* V5Ru4Co (P4/mmm): r2SCAN meta-GGA lattice constant a 2.994 Å, lattice constant c 14.77 Å, density 9.008 g/cm³, mean distance to the nearest neighbour 2.564 Å
* H4CrO2I2 (Pmna, #53), P = 2.5 GPa: revM06 largest spin moment on one atom 3.785 μB, median energy of the optical transitions 11.77 eV
* TiNb3CN3 (P3m1, #156), +0.8% biaxial strain parallel to (0001): r²SCAN+rVV10 density of states within about 0.2 eV of the Fermi level 0.424 states/eV per atom
* Ti2VRuN4 (titanium vanadium ruthenium nitride) (P-6m2, #187): MS-PBEl calculated band gap 0.0 eV
* RaPb2P2 (radium lead phosphide) (P-3m1, #164): TM volume 31 Å³ per atom
* NaAl2TaO6 (sodium aluminum tantalum oxide) (R-3, #148): DFT (PBEsol) formation energy -2.8 eV per atom
* Nb7Co6 (R-3m), at 16 GPa: r2SCAN meta-GGA volume 13 Å³ per atom
* intermetallic TiIrRhCd (F-43m, #216): DFT (PBEsol) volume 15 Å³ per atom
* Ti5Pd2NiSi8 (titanium palladium nickel silicide) (Pm, #6), +2% biaxial strain parallel to (001): r2SCAN meta-GGA density of states within about 0.4 eV of the Fermi level 0.437 states/eV per atom, energy relative to the unstrained cell 7.591 meV/atom, mean in-plane stress, positive in tension 4.350 GPa
* RbCl2 (rubidium chloride) (I4/mmm, #139), -1.5% biaxial strain parallel to (110): AM05 volume 35 Å³ per atom
* Sc2C (P-3m1), at 16 GPa: AM05 reflectance at 589 nm 40.48 %, refractive index at 589 nm 2.582, extinction coefficient at 589 nm 2.127, refractive index at 193 nm 1.780, extinction coefficient at 193 nm 1.612
* SNF3 (Pnma, #62), P = 4 GPa: DFT-LDA volume 11 Å³ per atom
* Ti3S4Te2 (P-3m1, #164), -1.5% biaxial strain parallel to (0001): mBEEF density of states within about 0.2 eV of the Fermi level 0.362 states/eV per atom
* Hf2TaS4Se2 (Cm): rev-vdW-DF2 density of states within about 0.2 eV of the Fermi level 0.314 states/eV per atom
* CuInW2S8 (copper indium tungsten sulfide) (C2/c, #15): r2SCAN meta-GGA (remark: doubtful) hole mass (harmonic mean over directions) 0.395 m_e
* C4H16Cl4FeN2 (P21/c, #14), P = 1 GPa: r²SCAN+rVV10 volume 10 Å³ per atom [measured: C4H16Cl4FeN2 (P21/c) at ambient pressure: volume = 11.92 Å³/atom (173 K, diffraction)]